Simulation summary

At the r²SCAN+rVV10 level, the (100) surface of Cs2CuHSe2 (C2/m) shows an ionisation energy of 3.51 eV.
According to r²SCAN+rVV10, the (0001) face of Li2ThN2 (P-3m1, No. 164) has an ionisation energy of 2.70 eV.
At the r²SCAN+rVV10 level, the (001) face of BaB4N4Te (P21/m, No. 11) shows an ionisation energy of 3.46 eV.
At the r²SCAN level, the (201) face of ScBeAlC2 (P2/m, No. 10) shows an ionisation energy of 3.50 eV.
According to r²SCAN+rVV10, the (001) face of HgCr2O7 (C2, No. 5) (no spin) has an ionisation energy of 7.65 eV.
According to r²SCAN+rVV10, the (0001) surface of HfS2 (P63/mmc) has an ionisation energy of 6.94 eV.
At the r²SCAN+rVV10 level, the (0001) face of Au3ScO6 (P-3m1, No. 164) shows an ionisation energy of 7.10 eV.
According to r²SCAN+rVV10, the (0001) face of K2BaCe2As4 (R-3m, No. 166) has an ionisation energy of 1.57 eV.
At the r²SCAN+rVV10 level, the (0001) face of BaBe2O3 (R-3m, No. 166) shows an ionisation energy of 5.33 eV.
At the r²SCAN+rVV10 level, the (0001) surface of 2H-WS2 (P63/mmc) shows an ionisation energy of 5.53 eV. When WS2 (R3m) is measured, the ionisation energy is 5.74 eV (film, 1 layer).
At the r²SCAN+rVV10 level, the (0001) face of CdSn2Cl6 (R-3m, No. 166) shows an ionisation energy of 6.93 eV.
At the r²SCAN+rVV10 level, the (201) face of BaTaO2N (BTON) (P4/mmm, No. 123) shows an ionisation energy of 4.59 eV.
At the r²SCAN level, the (110) face of chalcopyrite NaPN2 (I-42d, No. 122) shows an ionisation energy of 5.41 eV.
At the r²SCAN+rVV10 level, the (0001) face of RbNa3Th2P4 (P-3m1, No. 164) shows an ionisation energy of 1.82 eV.
At the r²SCAN+rVV10 level, the (010) face of NaGaCl2 (Cmcm, No. 63) shows an ionisation energy of 5.15 eV.
According to r²SCAN+rVV10, the (010) face of BaCN2 (barium carbodiimide) (Pnnm, No. 58) has an ionisation energy of 4.28 eV.